First-principles data

Calculations on C1 Fe4 Sn1 Zr2 (space group P4/mmm) with GGA-PBEsol yield a volume per atom of 13 Å3/atom.
Calculations on Cd2 Mn1 O4 (space group Fmmm) (at 5 GPa) with r²SCAN yield a net magnetic moment μ of 0.0 μB/atom.
Calculations on Cd3 S1 Se2 (space group Imm2) with DFT-LDA yield a volume per atom of 26 Å3/atom.
Experimentally, GeTe (Fm-3m) has a volume of 27.16 Å³/atom (diffraction). With GGA-PBEsol, we obtain for cubic GeTe a volume per atom of 26 Å3/atom.
Calculations on F3 Li1 Zn1 (space group Cmcm) with GGA-PBE yield an effective mass of electrons of 0.57 mₑ.
With DFT-LDA, we obtain for Bi1 Ta1 Te4 (space group P-6m2) a D(E) averaged from about 0.2 eV below to about 0.2 eV above EF of 0.900 states/eV per atom.
With DFT-LDA, we obtain for InBi (space group P4/nmm) a D(E) averaged from about 0.2 eV below to about 0.2 eV above EF of 0.272 states/eV per atom.
With GGA-PBEsol, we obtain for akimotoite (MgSiO3) (space group R-3) (+1.5% biaxial strain in the (0001) plane) a strain energy Es of 6.277 meV/atom and a half-trace of the in-plane stress tensor (compression negative) of 7.844 GPa.